Simulation summary

Ta3TiC4 (I4/mmm) | GGA-PBE | N(E) within ~0.2 eV of EF: 0.303 states/eV per atom
rock-salt AgBr (Fm-3m) | GGA-PBE | volume: 24.9 Å³/atom; vs experiment: volume 24.07 Å³/atom (diffraction)
SnAuY (P63mc, no. 186) | GGA-PBEsol | N(E) within ~0.2 eV of EF: 0.147 states/eV per atom | intraband plasma frequency ωp (isotropic average): 1.851 eV | Drude plasma frequency for light polarized in the basal plane: 2.062 eV | c-axis Drude plasma frequency: 1.333 eV | product of resistivity and electron mean free path, averaged over directions: 77.07 10⁻¹⁶ Ω m² | basal-plane ρλ: 65.83 10⁻¹⁶ Ω m²
pyrite-type RuSe2, at 4.5 GPa | HSE06@PBE | calculated band-gap energy: 0.95 eV; vs experiment: RuSe2 (Pa-3) at ambient pressure: band gap 0.9 eV
TaHf2C2N (P-3m1, no. 164) | GGA-PBEsol | volume: 11.5 Å³/atom
bcc Ta, +1% biaxial strain in the (001) plane | optB88-vdW | volume: 18.3 Å³/atom; vs experiment: unstrained Ta (Im-3m): volume 18.06 Å³/atom (diffraction)
CsCl-type ScMg | GGA-PBEsol | ρ_calc: 2.541 g/cm3 | average nearest-neighbor distance ⟨dNN⟩: 3.086 Å | a-axis length: 3.564 Å | average distance from the Sc site to its 8 nearest neighbors: 3.086 Å; vs experiment: a = 3.597 Å (CsCl type, stoichiometric composition)
InAuPtSn (P3m1) | GGA-PBEsol | ρ_calc: 12.38 g/cm3 | average nearest-neighbor distance ⟨dNN⟩: 2.726 Å | a-axis length: 4.229 Å | unit-cell parameter c: 5.419 Å | average distance from the Pt site to its 8 nearest neighbors: 2.735 Å